Computed values

1. cubic O<sub>3</sub>Pb<sub>2</sub>Rb<sub>2</sub> (space group I2<sub>1</sub>3, no. 199): DD-r2SCANH with spin-orbit coupling calculated band gap E<sub>g</sub> 2.54 eV
2. orthorhombic AlNaS<sub>2</sub> (space group Pna2<sub>1</sub>, no. 33): r2SCAN+rVV10 cell volume per atom 22.2 A^3/atom
3. cubic CuO<sub>4</sub>Pt<sub>3</sub> (space group Pm-3n, no. 223): r2SCAN (remark: the magnetic order is undecided) largest local moment 0.11 μB, saturation magnetisation μ_0M_s 0.02 T, absolute DOS spin polarization at E<sub>F</sub> 51 %, energy advantage of parallel spin alignment over the best alternative arrangement 3 meV per magnetic atom
4. hexagonal Cl<sub>3</sub>CsMg (space group P6<sub>3</sub>/mmc, no. 194): DD-r2SCANH with spin-orbit coupling bandgap difference (lowest direct − fundamental, DD-r2SCANH) 0.00 eV
5. orthorhombic OSiSr<sub>3</sub> (space group Pnma, no. 62): r2SCAN calculated minimum direct band gap 0.56 eV [experiment: optical gap 0.84 eV (from a Tauc plot for a direct gap, at room temperature, by diffuse reflectance, on a pressed powder)]
6. cubic CaZn (space group Pm-3m, no. 221): r2SCAN+rVV10 calculated band gap E<sub>g</sub> 0.00 eV
7. RbAu3Se2 (space group P-3m1): PBEsol ρ 8.25 g/cm³
8. Ti3Pt3Al2 (space group P63/mcm): r2SCAN cell volume per atom 15.8 A^3/atom
9. LiCuGa2 (space group Fm-3m): r2SCAN ΔH<sub>f</sub> -0.19 eV atom⁻¹
10. Ca6PdPb (space group Immm): r2SCAN ρ 3.44 g/cm³, E<sub>hull</sub> (compound itself excluded from the hull) 56 meV per atom, cohesive energy 2.86 eV atom⁻¹, N(E<sub>F</sub>) 0.53 per eV per atom
11. monoclinic Cr<sub>3</sub>O<sub>12</sub>Y<sub>2</sub> (space group C2, no. 5): r2SCAN+U ΔH<sub>f</sub> -2.38 eV atom⁻¹
12. cubic AlBaO<sub>6</sub>RuSr (space group F-43m, no. 216): r2SCAN calculated band gap E<sub>g</sub> 0.68 eV
13. orthorhombic Cl<sub>2</sub>CrCsI (space group Pnma, no. 62): r2SCAN+rVV10 ΔH<sub>f</sub> -1.61 eV atom⁻¹
14. tetragonal MnN<sub>5</sub>Ti<sub>4</sub> (space group I4/m, no. 87): r2SCAN ρ 5.51 g/cm³, cohesive energy 6.25 eV atom⁻¹, N(E<sub>F</sub>) 0.37 per eV per atom
15. tetragonal AsCrMn (space group P4/nmm, no. 129): r2SCAN+rVV10 ρ 6.38 g/cm³, E<sub>hull</sub> (compound itself excluded from the hull) 27 meV per atom, cohesive energy 3.72 eV atom⁻¹, N(E<sub>F</sub>) 0.19 per eV per atom
16. orthorhombic Ba<sub>2</sub>MgN<sub>2</sub> (space group Ibam, no. 72): r2SCAN net spin moment 0.00 Bohr magnetons per atom
17. hexagonal Be<sub>2</sub>Mn (space group P6<sub>3</sub>/mmc, no. 194): r2SCAN ρ 4.32 g/cm³, E<sub>hull</sub> (compound itself excluded from the hull) -116 meV per atom, cohesive energy 3.85 eV atom⁻¹, N(E<sub>F</sub>) 0.19 per eV per atom [experiment: density 4.494 g/cm³ (X-ray density)]
18. hexagonal Ca<sub>2</sub>CuSb<sub>3</sub>Zn<sub>2</sub> (space group P6<sub>3</sub>mc, no. 186): HSE06 net spin moment 0.00 Bohr magnetons per atom
19. monoclinic AsAuO<sub>4</sub> (space group C2/c, no. 15): PBE ΔH<sub>f</sub> -0.72 eV atom⁻¹
20. orthorhombic K<sub>2</sub>NiP<sub>2</sub> (space group Cmcm, no. 63), start: r²SCAN: G0W0 from r2SCAN smallest vertical quasi-particle gap at the G₀W₀ level with an r²SCAN reference 0.83 eV, E<sub>g</sub>,dir − E<sub>g</sub> (G0W0 on r2SCAN) 0.00 eV
21. Ca2PtZn (space group Pmc21): r2SCAN cell volume per atom 24.3 A^3/atom
22. orthorhombic F<sub>4</sub>RaRb<sub>2</sub> (space group Pbam, no. 55): r2SCAN cell volume per atom 22.4 A^3/atom
23. AuTe2Cl (space group Cmcm): r2SCAN+rVV10 ρ 7.59 g/cm³, E<sub>hull</sub> (compound itself excluded from the hull) -45 meV per atom, cohesive energy 2.88 eV atom⁻¹, N(E<sub>F</sub>) 0.06 per eV per atom
24. CaLaIO6 (space group P-31c), no spin: PBE ΔH<sub>f</sub> -1.87 eV atom⁻¹
25. cubic Mg<sub>3</sub>Sn<sub>13</sub> (space group Im-3m, no. 229): PBE calculated band gap E<sub>g</sub> 0.00 eV
26. tetragonal Au<sub>2</sub>InLa<sub>2</sub> (space group P4/mbm, no. 127): PBE net spin moment 0.00 Bohr magnetons per atom
27. O'3-NaNiO<sub>2</sub> (space group C2/m, no. 12): r2SCAN+U+rVV10 ρ 4.86 g/cm³, E<sub>hull</sub> (compound itself excluded from the hull) -27 meV per atom [experiment: density 4.72 g/cm³ (monoclinic low-temperature form)]
28. rhombohedral KSe<sub>3</sub>Ta (space group R3m, no. 160): r2SCAN ΔH<sub>f</sub> -0.95 eV atom⁻¹
29. cubic BiFe<sub>3</sub>Li<sub>2</sub>O<sub>8</sub> (space group P4<sub>3</sub>32, no. 212): r2SCAN+U net spin moment 0.00 Bohr magnetons per atom
30. cubic Cl<sub>6</sub>CsK<sub>2</sub>La (space group Fm-3m, no. 225): r2SCAN+rVV10 cell volume per atom 42.5 A^3/atom
31. orthorhombic GaH<sub>4</sub>K (space group Cmcm, no. 63): r2SCAN cell volume per atom 17.3 A^3/atom [experiment: GaH4K (Pnma): volume 15.26 Å³/atom (diffraction)]
32. trigonal Co<sub>13</sub>Sc<sub>2</sub>Zr<sub>3</sub> (space group P3m1, no. 156): LDA calculated band gap E<sub>g</sub> 0.00 eV